Simulation summary

| Crystal | Symmetry | System | Method | Remark | Result | lab value |
|---|---|---|---|---|---|---|
| ZnCdC2O6 | R-3 | - | DFT-PBEsol | - | formation energy -1.46 eV atom⁻¹ | - |
| trigonal Ga3PAs2 | #156 | ordered P3m1 structure with 17% unlike-atom pairs | DFT (r2SCAN) | - | calculated direct band gap 1.046 eV | - |
| VWO5 | I4mm | - | PET-OMat-S (machine-learned potential) | - | V/N 17.5 Å^3/atom | - |
| trigonal ordered Hg0.5Zn0.5Se | #156 | - | DFT-PBE | - | V/N 27.0 Å^3/atom | - |
| rhombohedral FeCo3Si4 (iron cobalt silicide) | #146 | - | DFT-PBE | - | mean density of states in a window of roughly ±0.2 eV centred on EF 0.663 states/eV per atom; spin polarization near the Fermi level -36.58 %; maximum atom-resolved spin moment 0.285 μB | - |
| rhombohedral Mn3AsO7 | #160 | - | DFT (r2SCAN) | - | net spin moment 1.09 μB per atom | - |
| tetragonal Ba2ZrTiO6 (barium zirconium titanium oxide) | #123 | uniaxial strain ∥ [110]: -1% | rigid-ion Morse (force field) | - | E_strain 0.925 meV atom⁻¹; stress along the uniaxial loading direction (positive for tension) -2.188 GPa | - |
| monoclinic NaAu7O4 (sodium gold oxide) | #12 | - | DFT (r2SCAN) | - | formation energy -0.20 eV atom⁻¹ | - |
| monoclinic SrFe2Si9 (strontium iron silicide) | #15 | - | DFT-PBE | - | a-axis length 6.146 Å; unit-cell parameter b 20.67 Å; unit-cell parameter c 6.124 Å; lattice angle β of the conventional cell 90.60 degrees | - |
| monoclinic In3Na5O4 (indium sodium oxide) | #3 | - | DFT (r2SCAN) | - | formation energy -1.14 eV atom⁻¹ | - |
| T′-La2PdO4 | #139 | at a pressure of 4 GPa | PET-OMat-S (machine-learned potential) | - | V/N 14.6 Å^3/atom | La2PdO4 (I4/mmm) at ambient pressure: volume = 14.82 Å³/atom (diffraction) |
| HfNb4C5 | R-3m | +2.4% biaxial strain in the (0001) plane | r²SCAN+rVV10 | - | E_strain 23.83 meV atom⁻¹; mean biaxial stress (tension positive) 13.87 GPa | - |
| ordered FeS0.5Se0.5 | - | two-dimensional structure, uniaxial strain of +3% parallel to the shortest primitive vector, no Poisson relaxation | DFT-PBEsol | - | avg. NN distance rNN 2.172 Å; separation of the outermost nuclei along the surface normal 2.737 Å; shortest Fe–X distance (X in the first shell) 2.132 Å; d_max from Fe to its first coordination shell 2.613 Å | - |
| B2 sodium chloride | - | - | PBE0@PBE | - | calculated band gap 6.00 eV | NaCl (Fm-3m): band gap = 9.0 eV |
| TaNbN2 | Pmm2 | +2% biaxial strain in the (010) plane, other dimensions held | PET-OMat-S (machine-learned potential) | - | E_strain 22.24 meV atom⁻¹; mean biaxial stress (tension positive) 15.26 GPa | - |
| orthorhombic In3Al3P3Sb2As | #39 | - | DFT (r2SCAN) | - | ΔE relative to the Pmm2 configuration -11.22 meV atom⁻¹ | - |
| rhombohedral B2NP | #160 | +1.5% (0001) biaxial strain | MS2 | - | calculated direct band gap 1.769 eV | - |
| orthorhombic VNiTa2Si2 (vanadium nickel tantalum silicide) | #38 | at a pressure of 6 GPa | optB88-vdW | - | mean density of states in a window of roughly ±0.2 eV centred on EF 0.635 states/eV per atom | - |
| orthorhombic NaTa3O8 (sodium tantalum oxide) | #59 | uniaxial strain ∥ [010]: +2.4% | SCAN | - | calculated direct band gap 3.612 eV | - |
| monoclinic manganese phosphorus trisulfide (MnPS3) | #12 | +1% (001) biaxial strain | rev-vdW-DF2 | - | d_max from S to its first coordination shell 2.050 Å; εzz (z normal to the (001) plane) -0.399 % | - |
| hexagonal Mn6RuPd intermetallic | #187 | -0.75% (0001) biaxial strain | DFT-PBEsol | - | mean density of states in a window of roughly ±0.2 eV centred on EF 1.086 states/eV per atom; E_strain 2.200 meV atom⁻¹; mean biaxial stress (tension positive) -4.215 GPa | - |
| Ni4N | R-3m | - | DFT-PBE | - | V/N 10.1 Å^3/atom | - |
| orthorhombic Sn5ZnP2BiAs | #38 | - | DFT-PBEsol | - | formation energy 0.14 eV atom⁻¹ | - |
| hexagonal zinc sulphide (ZnS) | #186 | optimized at 12 GPa from an initial P63mc cell | PBE+D3(BJ) | doubtful: it includes the strain energy of another functional's geometry | ΔH relative to R3m 0.49 meV atom⁻¹ | - |
| chalcopyrite copper indium sulfide | #122 | - | DFT-PBEsol | - | a-axis length 5.488 Å; unit-cell parameter c 11.06 Å; ρ 4.837 g/cm^3; avg. NN distance rNN 2.337 Å; shortest In–X distance (X in the first shell) 2.484 Å; d_max from In to its first coordination shell 2.484 Å | a = 5.52 Å (chalcopyrite, 300 K), density = 4.75 g/cm³ (chalcopyrite) |
| spinel MnIn2O4 | - | +1.5% (001) biaxial strain | AM05+U | - | net spin moment 0.00 μB per atom | - |
| MgZnF4 | Cmmm | - | SevenNet-0 (machine-learned potential) | without LO-TO splitting | highest-frequency Γ mode without LO–TO splitting 484 cm-1 | - |
| orthorhombic PdAg7 intermetallic | #25 | - | DFT-PBE | doubtful: it includes the strain energy of another functional's geometry | formation energy 0.01 eV atom⁻¹ | - |
| InBSb2 | P-4m2 | +3% uniaxial strain along [001], other dimensions held | DFT (r2SCAN) | - | E_strain 7.993 meV atom⁻¹; stress along the uniaxial loading direction (positive for tension) 3.246 GPa | - |
| trigonal CoNiCu intermetallic | #156 | uniaxial strain ∥ [11-20]: -0.8% | DFT-PBE | - | a-axis length 2.505 Å; unit-cell parameter c 6.219 Å; ρ 8.955 g/cm^3; avg. NN distance rNN 2.466 Å; shortest Co–X distance (X in the first shell) 2.457 Å; d_max from Co to its first coordination shell 2.565 Å | - |
| trigonal HfSiC2 | #156 | - | DFT-PBE | - | hole effective mass (harmonic mean over directions) 1.076 m₀; Hill-averaged shear modulus GH 51.24 GPa; VRH Young's modulus 139.5 GPa; elastic stiffness constant C11 292.5 GPa; elastic stiffness constant C12 89.80 GPa | - |
| trigonal PbGeCSi | #156 | -2.4% (0001) biaxial strain | DFT-PBE | - | calculated band gap 0.00 eV | - |